Computed values

[PET-MAD-S 1.6+D3(BJ) (machine-learned potential)] Si2N2O (Cmc21), +1% uniaxial strain along [100]: strain energy per atom = 1.017 meV atom⁻¹, uniaxial normal stress (compression negative) = 2.773 GPa
[GGA-PBEsol] ordered Zr0.5Hf0.5Se2 (P4/mmm, tetragonal), in the unit cell of ZrVSe4: computed band gap E_g = 0.00 eV
[LDA] Al2GaN4Y (P-42m, tetragonal): E_f = -1.37 eV atom⁻¹
[MACE-MPA-0 (machine-learned potential)] FeMnNi2 (P4/mmm, tetragonal), -2% (001) biaxial strain: volume per atom = 11.3 Å³/atom
[GGA-PBE] K2NbO6Ta (P4mm, tetragonal), uniaxially strained by +1.5% along [100] (remark: doubtful): hole effective mass m_h* harmonically averaged over directions = 1.570 m₀
[revTPSS] AlCuTi2 (Pmmm, orthorhombic): average DOS within approximately ±0.2 eV of the Fermi level = 0.992 states/eV per atom
[GGA-PBE] CuKO (P4/mmm, tetragonal): E_f = -0.89 eV atom⁻¹
[AM05+U] Li2MnV3O8 (R-3m), at 2 GPa: average DOS within approximately ±0.4 eV of the Fermi level = 0.163 states/eV per atom, spin polarization P close to the Fermi level = 99.95 %, max. atomic spin moment m_s = 3.779 Bohr magnetons
[PET-MAD-S 1.6 (machine-learned potential)] C (Fd-3m), at 8 GPa: bulk modulus K = 439 GPa [measured: C (diamond, Fd-3m) at ambient pressure: bulk modulus = 443 GPa]
[GGA-PBEsol] Cd2S3Sn2Te (Pmmm, orthorhombic): average DOS within approximately ±0.2 eV of the Fermi level = 0.170 states/eV per atom
[GGA-PBE] Pd3Pt3GeSi2 (P-6), on the lattice of Pd3Ni3GeSi2 (remark: doubtful): average DOS within approximately ±0.2 eV of the Fermi level = 0.175 states/eV per atom
[GGA-PBEsol] ScGaN2 (P3m1), +1.5% biaxial strain in the (11-20) plane: frequency of the lowest Γ-point optical mode (negative values denote imaginary frequencies) = 140.6 cm^-1, orientationally averaged electronic relative permittivity ε_r,∞ = 6.638, n_∞ (orientational average) = 2.576
[GW (G₀W₀@LDA)] Y3C2I (P-3m1): computed band gap E_g = 0.70 eV
[GGA-PBEsol] In4NP2Sb (P-4m2, tetragonal): volume per atom = 24.9 Å³/atom
[r²SCAN] scandium oxychloride (P4/nmm, tetragonal) (remark: without LO-TO splitting): highest Γ-point phonon frequency = 625 cm^-1
[PET-MAD-S 1.6+D3(BJ) (machine-learned potential)] AgKTe (P4/nmm, tetragonal), uniaxially strained by +1.5% along [100]: strain energy per atom = 0.822 meV atom⁻¹, uniaxial normal stress (compression negative) = 0.605 GPa
[r²SCAN] As2HfMoO2 (C2/m, monoclinic): D_calc = 7.722 g/cm3, mean nearest-neighbour distance = 2.152 Å, a = 12.42 Å, cell parameter along the b axis = 3.342 Å, c lattice constant = 9.668 Å, β (conventional cell) = 101.9 degrees
[PBE+D3(BJ)] GaIn2S3Se (P3m1, trigonal), P = 4.5 GPa: volume per atom = 22.5 Å³/atom
[PET-OMat-S (machine-learned potential)] ordered W0.5Mo0.5Se2, 2D form, +2.4% uniaxial strain along the shortest lattice vector (remark: without LO-TO splitting): highest Γ-point phonon frequency = 329 cm^-1
[GGA-PBEsol] Au2NiPdSn4 (P-3m1, trigonal), -1.2% (0001) biaxial strain: volume per atom = 19.8 Å³/atom
[GFN1-xTB (tight binding)] ordered Zr0.75Hf0.25Se2 (Pmm2, orthorhombic) (remark: doubtful: it relaxed to a cell whose proportions differ from the given one's by over 8%): volume per atom = 25.2 Å³/atom
[HSE06@PBE] H8KLi3N4 (I-4, tetragonal), in the unit cell of AgLi3H8N4: computed smallest direct gap = 4.442 eV
[GGA-PBEsol] Ag2AuCuIn12 (Pmm2, orthorhombic), (100)-plane biaxial strain: +1.6%, cell clamped out of plane: computed band gap E_g = 0.00 eV
[r²SCAN] STeW, 2D form, strained +1% along both in-plane axes: strain energy per atom = 2.609 meV atom⁻¹, mean in-plane 2D stress (positive = tensile) = 1.401 N/m